Computed values

chromium sulfur bromide (Pmmn), P = 4 GPa | DFT-PBEsol | magnetic moment per atom 1.00 μB/atom; vs observed: CrSBr (orthorhombic layered van der Waals, Pmmn) at ambient pressure: saturation moment per atom 0.9167 μB (single crystal, in a saturating field, magnetization)
NiCu (Pm-3m) | vdW-DF-C09 | magnetic moment per atom 0.09 μB/atom
MnGe4Se2Te3 (I4mm), -1% uniaxial strain along [001] | DFT-PBE (remark: doubtful) | magnetic moment per atom 0.49 μB/atom
SrCrMnO4 (Pmmn) | DFT-r2SCAN | magnetic moment per atom 0.00 μB/atom